Simulation summary

Formula; Space group; System; Functional; Remark; Result; experimental value
hexagonal dinickel phosphide; -; -; r²SCANh; -; "lattice constant a 5.793 Å; lattice constant c 3.321 Å"; a = 5.853 Å (Fe2P type, XRD)
monoclinic thallium gallium diselenide; C2/c; -; AM05; it relaxed far from the starting structure; volume 28.6 Å³ per atom; volume = 28.00 Å³/atom (diffraction)
scheelite-type lead tungstate; -; using the r²SCAN-relaxed structure; r²SCAN with its own U and V; -; calculated band gap 4.08 eV; optical gap = 4.3 eV (exciton peak from polarized reflectivity)
C14 HfMn2; P63/mmc; -; GGA-PBEsol; -; "spin moment of Hf 0.00 μB; spin moment of Mn 0.06 μB"; -
δ-yttrium sulfide; P21/m; -; vdW-DF3-opt2; -; volume 23.4 Å³ per atom; volume = 23.57 Å³/atom (293 K, diffraction)
akimotoite (magnesium metasilicate); R-3; -; vdW-DF-cx; -; energy of formation -2.86 eV per atom; formation enthalpy = -1509 kJ/mol (akimotoite, 298 K)
FeBr2; P-3m1; -; GGA-PBE; -; volume 29.1 Å³ per atom; volume = 25.63 Å³/atom (293 K, diffraction)
yttrium orthoaluminate perovskite; -; -; SCAN; -; energy of formation -3.68 eV per atom; formation enthalpy = -1813.4 kJ/mol (perovskite, 298 K)
RbTiO(PO4) (rubidium titanyl phosphate); Pna21; -; optB88-vdW; -; bulk modulus 86 GPa; -
rock-salt europium telluride; -; -; revPBE; without LO-TO splitting; top optical phonon 101 cm⁻¹; EuTe (Fm-3m): highest zone-centre phonon = 109.5 cm⁻¹ (film, 5 K, far-infrared transmission)
bcc iron; -; -; r²SCAN; -; spin moment of Fe 2.81 μB; ordered moment = 2.22 μB (bcc, for Fe, polarised neutron diffraction)
Cr5Ge3; I4/mcm; -; PBE0; -; energy of formation -0.05 eV per atom; -